Calculated properties

With r²SCANh, we obtain for SrCu2O2 in I41/amd a computed band gap of 2.91 eV. Measurements on it find an optical gap of 3.3 eV (tetragonal, direct, approximate). Calculations on Bi2Si2O7 in C2/m with r²SCANh yield a computed band gap of 3.43 eV. With HSE, we obtain for BiSc3S6 in Pnma a computed band gap of 2.25 eV. Calculations on Al2CaSb2O7 in R32 with HSE yield a computed band gap of 4.36 eV. Calculations on PbO in Pmn21 with HSE yield a computed band gap of 2.58 eV. Measurements on PbO (phase not stated) find a band gap of 2.8 eV. With HSE, we obtain for Pb2MgWO6 in Fm-3m a computed band gap of 3.52 eV. Calculations on Ca2OSe in P4/nmm with HSE yield a computed band gap of 3.49 eV. With HSE, we obtain for CdNdCsTe3 in Cmcm (remark: 4f levels left out) a computed band gap of 2.14 eV. Calculations on PdOsSb6 in Pn-3 with HSE yield a computed band gap of 0.00 eV. With r²SCAN, we obtain for ZnNiU in P-62m a computed band gap of 0.00 eV. Calculations on Al2TeS5 in P1 with HSE yield a computed band gap of 2.56 eV. Calculations on SrCaTbBiO6 in P-1 with HSE (remark: 4f levels left out) yield a computed band gap of 3.74 eV. Calculations on Al2Ca4Si2O11 in C2 with HSE yield a computed band gap of 6.58 eV. Calculations on Cd3TeS2 in Cc with r²SCAN+rVV10 yield a computed band gap of 1.20 eV. Calculations on Dy3SbO3 in C2/m with HSE (remark: 4f levels left out) yield a computed band gap of 0.95 eV. Calculations on V4SiC2 in P6_3/mmc with r²SCAN yield a computed band gap of 0.00 eV. Calculations on Hf24PbGe7O64 in P-42m with HSE yield a computed band gap of 4.74 eV. With an optimally tuned hybrid with spin-orbit coupling, we obtain for MgSrBaTeO6 in F-43m a computed band gap of 5.31 eV. Calculations on AgCuIn2Te2S2 in C2 with r²SCAN+rVV10 yield a computed band gap of 0.36 eV. Calculations on Zn16Tl15Li16NaS32 in P1 with r²SCANh yield a computed band gap of 2.81 eV. With G0W0 with spin-orbit coupling, we obtain for VBi3O7 in P-1 a computed band gap of 4.22 eV. Calculations on NbTiSbO6 in P2_1/c with HSE yield a computed band gap of 3.42 eV. Calculations on skippenite (Bi2TeSe2) in R-3m with HSE yield a computed band gap of 1.25 eV. In the lab, Bi2TeSe2 (alloy, R-3m) shows a band gap of 0.25 eV (ARPES at 10-80 K). Calculations on Lu8CoGe3O20 in P1 with HSEsol yield a computed band gap of 3.15 eV.